DFT results

Within HSE06, SrMnSb₂ [P4/nmm, no. 129] (remark: not the ground state) is found to have an electronic DOS in a window of about ±0.2 eV centered on the Fermi energy of 0.303 states/eV per atom, a spin polarization ratio near the Fermi energy of -6.06 % and a largest local spin magnetic moment μ_spin of 4.394 Bohr magnetons. When SrMnSb2 (orthorhombic Pnma) is measured, the ordered moment is 3.8 μB (for Mn, neutron diffraction). Within PBEsol, Mg₂GaGe [P2₁/m, no. 11] is found to have an electronic DOS in a window of about ±0.2 eV centered on the Fermi energy of 0.243 states/eV per atom, a Voigt–Reuss–Hill shear modulus of 24.65 GPa, a polycrystalline Young's modulus (Hill) of 64.35 GPa, a Hill-averaged Poisson ratio of 0.305, a polycrystalline longitudinal sound velocity of 4.669 km/s and a polycrystalline shear wave velocity of 2.473 km/s. Ba₂La₄As₃N₂(101) [I4/mmm, no. 139] (14.3 Å slab) was studied in PBEsol, where its electronic DOS in a window of about ±0.2 eV centered on the Fermi energy equals 0.271 states/eV per atom. Within rev-vdW-DF2, the (100) surface of La2PdZn [P21/m] (11.1 Å film) is found to have an electronic DOS in a window of about ±0.2 eV centered on the Fermi energy of 1.125 states/eV per atom. A free-standing 2D crystal of Cu₂STe [P4mm, no. 99] (1-layer-thick film) was studied in r²SCAN+D3(BJ) (remark: doubtful), where its electronic DOS in a window of about ±0.2 eV centered on the Fermi energy equals 0.492 states/eV per atom. The (110) surface of HfZr5Ru4 [P4/mmm] (4.6 Å film) was studied in r²SCAN+SOC (remark: doubtful), where its electronic DOS in a window of about ±0.2 eV centered on the Fermi energy equals 0.807 states/eV per atom. Within HSE06, Nb₄VRu(110) [P4/mmm, no. 123] (11.2 Å slab) (remark: doubtful) is found to have an electronic DOS in a window of about ±0.2 eV centered on the Fermi energy of 0.693 states/eV per atom. rutile tungsten(IV) oxide was studied in rev-vdW-DF2 (remark: doubtful), where its electronic DOS in a window of about ±0.2 eV centered on the Fermi energy equals 0.259 states/eV per atom. Within r2SCAN, a slab cut parallel to the (100) plane of Y₈Ti (~10 Å thick ({110} of the parent cubic lattice)) is found to have an electronic DOS in a window of about ±0.2 eV centered on the Fermi energy of 1.600 states/eV per atom. A slab cut parallel to the (110) plane of ZrCu₂In (thickness ≈ 9 Å, Au substituted for the outermost Cu) was studied in r2SCAN, where its electronic DOS in a window of about ±0.2 eV centered on the Fermi energy equals 0.556 states/eV per atom. Within PBEsol, a slab cut parallel to the (001) plane of Au₂Ag₈Zn (thickness: approx. 12 Å, indexing: ordered cell, substitution: Mg for outermost Ag) is found to have an electronic DOS in a window of about ±0.2 eV centered on the Fermi energy of 0.315 states/eV per atom. Sc₃MnAl₃Si₂(101̄0) [P6̄2m, no. 189] (22.8 Å slab) was studied in PBEsol (remark: not the ground state), where its electronic DOS in a window of about ±0.2 eV centered on the Fermi energy equals 0.634 states/eV per atom, its spin polarization ratio near the Fermi energy equals -47.57 % and its largest local spin magnetic moment μ_spin equals 1.605 Bohr magnetons. IrSn₂(311) [Fm3̄m, no. 225] (7.7 Å slab) was studied in HSEsol, where its electronic DOS in a window of about ±0.2 eV centered on the Fermi energy equals 0.578 states/eV per atom. Within mTASK, the (110) surface of Pd8SbSe2 [C2/m] (7.7 Å film) is found to have an electronic DOS in a window of about ±0.2 eV centered on the Fermi energy of 0.488 states/eV per atom. Within PBEsol, tetratantalum hafnium pentacarbide(001) [I4/m, no. 87] (8.9 Å slab) (remark: doubtful) is found to have an electronic DOS in a window of about ±0.2 eV centered on the Fermi energy of 0.290 states/eV per atom. BaAu₂GaGe [P4/nmm, no. 129] was studied in PBEsol, where its electronic DOS in a window of about ±0.2 eV centered on the Fermi energy equals 0.458 states/eV per atom. Within HSE06, Ag₄CuAl₃(110) [P2/m, no. 10] (9.8 Å slab) is found to have an electronic DOS in a window of about ±0.2 eV centered on the Fermi energy of 0.241 states/eV per atom. Within r2SCAN, RhAuCu₂ [P4/mmm, no. 123] is found to have an electronic DOS in a window of about ±0.2 eV centered on the Fermi energy of 0.984 states/eV per atom and an average Fermi velocity of 3.089 10⁵ m/s. A free-standing 2D crystal of NbCrS₅ [P2₁/m, no. 11] (1-layer-thick film) was studied in PBEsol, where its electronic DOS in a window of about ±0.2 eV centered on the Fermi energy equals 0.328 states/eV per atom, its spin polarization ratio near the Fermi energy equals 66.39 % and its largest local spin magnetic moment μ_spin equals 2.873 Bohr magnetons. ZrCuGa(010) [Pnma, no. 62] (8.3 Å slab) was studied in PBEsol, where its electronic DOS in a window of about ±0.2 eV centered on the Fermi energy equals 0.889 states/eV per atom. Within LDA, a sheet of Hf2NbTe2 [I4/mmm] (2 layers) (remark: doubtful) is found to have an electronic DOS in a window of about ±0.2 eV centered on the Fermi energy of 0.522 states/eV per atom. Within rev-vdW-DF2, W₂ReS₅Se [Cm, no. 8] is found to have an electronic DOS in a window of about ±0.2 eV centered on the Fermi energy of 0.457 states/eV per atom. Within PBEsol, WCoGe(101̄0) [P6̄2m, no. 189] (5.2 Å slab) is found to have an electronic DOS in a window of about ±0.2 eV centered on the Fermi energy of 1.133 states/eV per atom, a spin polarization ratio near the Fermi energy of -15.14 % and a largest local spin magnetic moment μ_spin of 0.513 Bohr magnetons. A (110) film of Ti3TaNb (about 10 Å thick (on the ordered crystal's own axes), with Hf for the outermost Nb) was studied in HSE06, where its electronic DOS in a window of about ±0.2 eV centered on the Fermi energy equals 1.018 states/eV per atom.